Compound & Space group & Case & measured & Theory & Result \\
\hline
LuMg₂S₃ & P3̄m1, trigonal & - & - & r2SCAN & average volume per atom 18.2 Å^3/atom \\
Ra₂BiO₄(1 1 2) surface & I4/mmm, tetragonal & - & - & r2SCAN & γ_surf 0.54 J/m2 \\
Fe₃Co₃Ni₂ & P4mm, tetragonal & - & - & r2SCAN & calculated E_g 0.00 eV \\
Zr₂CO & I4₁/amd, tetragonal & - & - & r2SCAN & Allen-Dynes logarithmic average frequency ω_ln calculated with the r2SCAN functional 28.8 meV; defect-free London length λ_L with the r2SCAN functional 41 nm; ξ_0 (clean limit, r2SCAN) 95 nm; superconducting gap variation over the Fermi surface (r2SCAN) 57 %; λ⟨ω²⟩ (r2SCAN) 863 meV² \\
LaCo₄Sn₃Sb₉ & R3, rhombohedral & temperature: 300 & - & derived from AMSET without the carriers' screening of phonons (r2SCAN's bands fitted to HSE06's, with spin-orbit coupling), and from the phonons' Boltzmann equation (r2SCAN+rVV10) & peak n-type ZT at 300 K with the calculated lattice thermal conductivity 0.37 \\
Rh₂PdIn₃Ge₄(1 0 1) surface & I4/mmm, tetragonal & - & - & r2SCAN & γ_surf 0.96 J/m2 \\
Bi₇Mg₅SiB₁₅O₄₀ & P1, triclinic & - & - & HSE06 & density 6.15 g/cc; decomposition energy (negative if stable) 44 meV per atom \\
Ta₂C & Pnnm, orthorhombic & - & Ta2C (P-3m1): volume = 13.77 Å³/atom (293 K, diffraction) & r2SCAN & average volume per atom 13.8 Å^3/atom \\